Calculations on orthorhombic MoYB4 (space group Cmmm) with DFT (r2SCAN) yield a mean atomic volume of 10.6 Å³/atom. Measurements on MoYB4 (Pbam) find a volume of 10.51 Å³/atom (diffraction).

Calculations on monoclinic PbBaF4 (space group P2_1/m) (non-spin-polarized) with PBE0 yield a mean atomic volume of 17.3 Å³/atom.

Calculations on NaBeAs (space group P-6m2) with HSEsol yield a mean atomic volume of 18.8 Å³/atom. In experiments on NaBeAs (P63/mmc), the volume is 18.85 Å³/atom (diffraction).

With DFT (r2SCAN), we obtain for monoclinic AlSi2P5 (space group Cm) a mean atomic volume of 16.9 Å³/atom.

Calculations on hexagonal CdCaO2 (space group P6_3/mmc) with r2SCANh yield a mean atomic volume of 13.2 Å³/atom.

Calculations on tetragonal Ru2LaP2 (space group I4/mmm) with r2SCAN+rVV10 yield a mean atomic volume of 17.6 Å³/atom.

With DFT-PBE, we obtain for trigonal BiIn6Mg2 (space group P-31m) a mean atomic volume of 26.8 Å³/atom.

With r2SCAN+U+rVV10, we obtain for tetragonal MnRb2Cl5 (space group P4/nmm) a mean atomic volume of 29.2 Å³/atom.